Simulation summary

- half-Heusler TaIrGe, gap: HSE06, wavelength: 365, period: 100, width: 30, height: 150: an index that was given by hand (remark: with an index that was given by hand) wire-grid polarizer extinction ratio at 365 nm 53.1 dB, pass-axis transmittance of the wire grid at 365 nm 59 %, n (film, λ = 365 nm) 3.90, k (film, λ = 365 nm) 2.69
- ordered K₀.₆₂₅Na₀.₂₅Li₀.₁₂₅Si (space group Pbca): r2SCAN bulk modulus K 20 GPa
- ordered Hf₀.₅Ti₀.₅Nb₂O₄N₂ (space group P2₁): G0W0 from r2SCAN, before the exciton computed G0W0 band gap without excitonic effects 2.84 eV
- CuInGaPSe2 (space group Imm2): r2SCAN+rVV10 shear modulus G 31 GPa, Young's modulus E 81 GPa
- CaCo₅O₁₀ (space group C2/c): r2SCAN+U maximum atomic magnetic moment μ_max 1.03 Bohr magnetons, μ_0M 0.00 T, E(lowest non-FM order) − E(FM) -19 meV per magnetic atom
- MoBO₃ (space group R3̄c): PBEsol maximum atomic magnetic moment μ_max 1.59 Bohr magnetons, μ_0M 0.00 T, E(lowest non-FM order) − E(FM) -80 meV per magnetic atom
- Ti₁₁Fe₂₅Ge₁₂ (space group P4/mmm): r2SCAN bulk modulus K 233 GPa
- Mg2FeGaAl2O8 (space group C2221): Boltzmann equation in r2SCAN+U (remark: without scattering by spins) κ_lat anisotropy ratio (max/min) at 300 K from BTE calculations using r2SCAN with a Hubbard U correction 1.05, lattice thermal conductivity along the least conductive direction at 300 K (r2SCAN+U) 31.7 W/m·K, average lattice thermal conductivity at 300 K from the Boltzmann transport equation with r2SCAN+U 32.19 W/m·K
- BiNbO₄ (bismuth niobate) (space group C2/c): HSE06 computed smallest valence-to-conduction band separation at the same k-point 3.87 eV, computed energy gap including spin-orbit interaction 3.47 eV, density ρ 7.74 g cm⁻³; vs expt.: BiNbO4 (P-1): band gap = 3.36 eV (powder, diffuse reflectance); BiNbO4 (phase not stated): density = 7.297 g/cm³ (from XRD lattice parameters); BiNbO4 (Pnna): optical gap = 3.08 eV (at an unstated temperature, by diffuse reflectance, on a polycrystal)
- Ag₂CuCo₃O₆ (space group P3̄m1), temperature: 300: Boltzmann equation in r2SCAN+U average κ_lat (r2SCAN+U, 300 K) 68.4 W/m·K, minimum over directions of the lattice thermal conductivity κ_l at 300 K from Boltzmann transport using r2SCAN with a Hubbard U correction 28.96 W/m·K, κ_lat anisotropy ratio (max/min) at 300 K from BTE calculations using r2SCAN with a Hubbard U correction 3.05, mean relative phonon linewidth at 300 K (BTE, r2SCAN+U) 0.86 %, off-diagonal share of the phonon thermal conductivity at 300 K in an r2SCAN+U BTE calculation 0.28 %
- cubic Laves phase CuBe₂: r2SCAN+rVV10 average volume per atom 8.8 Å^3/atom
- CdGa₃₆P₃₆S (space group R3), spin-paired calculation: r2SCANh computed VBM–CBM gap 2.32 eV
- Ba₂MgAsP (space group Cmc2₁): r2SCAN+rVV10 bulk modulus K 40 GPa
- VW₄ (space group R3̄m), (123̄5) surface: r2SCAN surface energy γ 3.76 J m⁻²
- PdPtS₂ (space group Pmmm): r2SCAN magnetization M 0.00 μ_B/atom
- Mg₂Rh₃Sb (space group R3̄m), (011̄2) surface: PBEsol E_vac − E_F 4.34 eV